Computed values

EAM (force field) gives TaPd₇ (No. 139) (under biaxial strain of -1.5% in the (110) plane) a volume per atom of 15.0 A^3/atom.
bond-order (force field) predicts that hexagonal CdTe (under biaxial strain of +0.8% in the (10-10) plane) has a volume per atom of 34.4 A^3/atom. Experiment gives unstrained CdTe (F-43m) a volume of 34.01 Å³/atom (diffraction).
GGA-PBEsol predicts that Au5Al2 (C2/c) has a volume per atom of 16.4 A^3/atom.
HSE12 gives TaPtSi (Pnma) (+1.5% biaxial strain in the (001) plane) a volume per atom of 15.2 A^3/atom.
SOGGA gives In₂Al₄As₅P (No. 156) a volume per atom of 23.9 A^3/atom.
MS0 gives Au₅Al (No. 123) a volume per atom of 16.5 A^3/atom.
MACE-MPA-0 (machine-learned potential) gives Au₄Ag₄Pb (No. 139) a volume per atom of 19.2 A^3/atom.
PET-OMAD-S (machine-learned potential) gives Y₃TaO₇ (No. 63) a volume per atom of 13.0 A^3/atom. In experiments on Y3TaO7 (C2221), the volume is 13.17 Å³/atom (diffraction).
r²SCAN predicts that BaPdSn₂ (No. 63) has a volume per atom of 28.1 A^3/atom.
rVV10 gives Sr₂CdO₂I₂ (No. 12) a volume per atom of 26.2 A^3/atom.
PET-OMat-S (machine-learned potential) predicts that SmIr₃B (No. 221) (under biaxial strain of -0.75% in the (001) plane) has a volume per atom of 15.3 A^3/atom.
r²SCAN gives arsenopyrite-type RhSb₂ (uniaxially strained by -1.2% along [100]) a volume per atom of 22.0 A^3/atom. Measurements on unstrained RhSb2 (P21/c) find a volume of 21.58 Å³/atom (diffraction).
r²SCAN predicts that ZnRh₇ (No. 225) has a volume per atom of 13.7 A^3/atom.
PET-OMAD-S (machine-learned potential) predicts that Cd₂HgMg₂S₄Se (No. 5) (ordered, space group C2, 56% unlike pairs) has a volume per atom of 19.6 A^3/atom.
r²SCAN gives Mg₂SiS₄ (No. 164) (uniaxially strained by -2% along [11-20]) a volume per atom of 19.7 A^3/atom.
HSE gives SrAsH (No. 160) (under biaxial strain of -1.5% in the (0001) plane) a volume per atom of 21.9 A^3/atom.